Simulation summary

According to GGA-PBEsol, ZrIn3 in I4/mmm, no. 139 has an atomic volume of 21.8 Å³/atom.
According to GGA-PBEsol, Ba2La2NaAgS6 in Amm2 has a me* of 0.73 m_e.
According to HSEsol, zinc-blende ZnSe in F-43m (+1.8% shear strain between [110] and [001]) has a calculated Eg^dir of 2.223 eV. As measured, unstrained ZnSe (F-43m) has a band gap of 2.8 eV (bulk).
According to r2SCAN meta-GGA, BaSr3ZnCd in Amm2, no. 38 has a ρ_calc of 3.938 g cm⁻³, a ⟨dNN⟩ of 3.449 Å, a length of lattice vector a of 5.764 Å, a lattice parameter b of 5.757 Å, a lattice parameter c of 14.69 Å and an average distance between Ba and its 9 nearest neighbours of 3.808 Å.
According to DD-RSH-CAM+SOC, Bi4SSe3Te2 in R3m, no. 160 has a calculated Eg^dir of 0.203 eV.
At the rev-vdW-DF2 level, α-O in C2/m, no. 12 (under an applied pressure of 6 GPa) shows a magnetic moment of 1.00 μB/atom.
According to r2SCAN meta-GGA, K2HSI in P2_1/m, no. 11 has a lowest optical phonon frequency at Γ (imaginary shown as negative) of 36.21 cm-1, a ⟨ε∞⟩ of 2.724 and a zero-frequency electronic refractive index (directional average) of 1.651.
At the HSE06 hybrid DFT level, cubic BAs in F-43m (+0.8% uniaxial strain along [110]) shows an atomic volume of 13.6 Å³/atom. In the lab, unstrained BAs (F-43m) shows a volume of 13.63 Å³/atom (diffraction).